We ran r2SCAN+rVV10 on the (100) surface of C3O6N8 (P21212) and found that its E_surf is 0.17 J/m^2.

We ran r2SCAN meta-GGA on a tetragonal SmAuSb2(112) slab (P4/nmm) and found that its E_surf is 0.69 J/m^2.

We ran r2SCAN meta-GGA on NdAl3(BO3)4 (R32) and found that its mass density is 4.16 g/cm³ and its energy above the convex hull of competing phases is -12 meV/atom. Experimentally, NdAl3(BO3)4 (R32) has a density of 4.15 g/cm³ (huntite, from lattice constants).

When tetragonal In2SnTe (I-42d) is calculated with Boltzmann equation in the hybrid HSE06 (remark: k-mesh untested), the anisotropy factor κ_lat(max)/κ_lat(min) at T = 300 K from the BTE with the HSE06 hybrid functional is 1.10, the κL along the lowest-κ direction at 300 K (HSE06, BTE) is 3.76 W m⁻¹ K⁻¹, the average lattice thermal conductivity at 300 K from the Boltzmann transport equation (HSE06) is 4.01 W m⁻¹ K⁻¹ and the isotropically averaged κph for 20 nm grains at 300 K at the HSE06 level is 1.17 W m⁻¹ K⁻¹.

When rhombohedral MnSn(BO3)2 (R-3) is calculated with r2SCAN meta-GGA, the mass density is 4.79 g/cm³, the energy above the convex hull of competing phases is -16 meV/atom and the atomisation energy per atom is 5.87 eV per atom. As measured, it has a density of 4.78 g/cm³ (tusionite, dolomite type, calculated from cell, X-ray).

We ran r2SCAN meta-GGA on Y6Al2O (Fm-3m) and found that its mass density is 4.57 g/cm³, its energy above the convex hull of competing phases is 77 meV/atom, its atomisation energy per atom is 4.72 eV per atom and its D(EF) is 0.67 per eV per atom.

When Sr3Ag2 (R-3) is calculated with r2SCAN meta-GGA, the average volume per atom is 35.8 Å^3/atom. Experiment gives it a volume of 35.54 Å³/atom (diffraction).

We ran r2SCAN, from the optical spectrum on orthorhombic ScTc (Pmma) and found that its ωp,intra is 4.98 eV.

When the (221) surface of YbPd (Pm-3m) is calculated with r2SCAN meta-GGA, the work function φ is 2.99 eV.

We ran r2SCAN meta-GGA on NiCu3 (Cmmm) and found that its width of the hyperbolic energy window is 0.00 eV, its C*ab is 5, its lightness in CIE L*a*b* colour space is 85.6, its color coordinate a* is 0.00, its b* is 5 and its minimum plasma energy over polarizations is 6.55 eV.

When trigonal FeCo4Ga (P3m1) is calculated with a learned potential, at 300 K with vibrations, on a structure that the potential relaxed and DFT didn't, the volume at 300 K from a machine-learned potential including vibrational effects is 11.55 Å^3/atom.

When monoclinic VSiO3 (C2/c) is calculated with r2SCAN meta-GGA, the total magnetic moment per atom is 0.00 μB/atom.

When tetragonal TaMn3Pd12 (P4/mmm) is calculated with r2SCAN meta-GGA, the bulk elastic modulus is 173 GPa.

We ran r2SCAN meta-GGA on Sr5Ag2O8 (I4/mmm) and found that its largest principal value of the r2SCAN BTE lattice thermal conductivity tensor at 300 K is 4.99 W m⁻¹ K⁻¹.

When orthorhombic TiTcB2 (Pnma) is calculated with r2SCAN meta-GGA, the E_form is -0.69 eV per atom.

When RuMo2Se4 (P1) is calculated with r2SCAN+rVV10, the average volume per atom is 21.1 Å^3/atom.

When tetragonal Pt2Sn (I4/mmm) is calculated with r2SCAN meta-GGA, the mass density is 14.61 g/cm³, the energy above the convex hull of competing phases is 58 meV/atom, the atomisation energy per atom is 5.28 eV per atom and the D(EF) is 0.33 per eV per atom.

We ran r2SCAN meta-GGA on a cubic Zr4Zn2O(110) slab (Fd-3m) and found that its E_surf is 1.84 J/m^2.

When rhombohedral Pd3Tl2S2 (R-3m) is calculated with r2SCAN+rVV10, the total magnetic moment per atom is 0.00 μB/atom.

We ran r2SCAN+U on a (110)-oriented surface of tapiolite-(Mn) (MnTa2O6) and found that its E_surf is 0.96 J/m^2.

We ran HSE06 hybrid DFT on monoclinic InSCl (P21/c) and found that its computed band gap Eg is 3.44 eV.

When tetragonal Ti3ZnO (P4/mbm) is calculated with DFT (PBEsol), the resistivity of a square wire of width 8 nm at 300 K is 86.5 μΩ cm.

We ran r2SCAN meta-GGA on the (101) surface of Ti2GeH (I4/mcm) and found that its E_surf is 1.88 J/m^2.

When NbCuGe (Pnma) is calculated with the RPA on formation and cohesion (on r2SCAN's orbitals), the RPA formation energy is -0.35 eV per atom and the E_coh (RPA) is 5.04 eV per atom.

We ran r2SCAN+rVV10 on calcite-type AlBO3 (R-3c) and found that its average volume per atom is 7.9 Å^3/atom. Experiment gives it a volume of 7.91 Å³/atom (diffraction).

We ran r2SCAN, with independent particles on rhombohedral BaGdO2 (R-3m) and found that its optical constant k of the film at 193 nm is 0.62, its thin-film refractive index (n) at λ = 193 nm is 2.16 and its thickness for OD 3 at 193 nm is 170 nm.

When orthorhombic Y2HfN3 (Immm) is calculated with r2SCAN meta-GGA, the total magnetic moment per atom is 0.00 μB/atom.

When a monoclinic Au2S3(10-1) slab (C2) is calculated with r2SCAN+rVV10, the E_surf is 0.37 J/m^2.

We ran Boltzmann equation in the hybrid HSE06 on Cu2HgGeTe3S (Cm) (temperature: 300) and found that its avg. phonon linewidth/frequency (300 K, BTE, HSE06) is 3.11 % and its wave-like tunneling fraction of κL at 300 K from the Boltzmann transport equation with HSE06 is 5.12 %.

We ran r2SCAN, at 300 K with vibrations on tetragonal ordered Cd0.75Zn0.25S (I-42m) and found that its V(300 K) from r2SCAN with phonon contributions is 23.93 Å^3/atom.

We ran r2SCAN meta-GGA on Y5Co19P12 (P-62m) and found that its total magnetic moment per atom is 0.25 μB/atom.

When NaZn2GaTe4 (I-42m) is calculated with HSE06 hybrid DFT, the computed band gap Eg is 1.87 eV.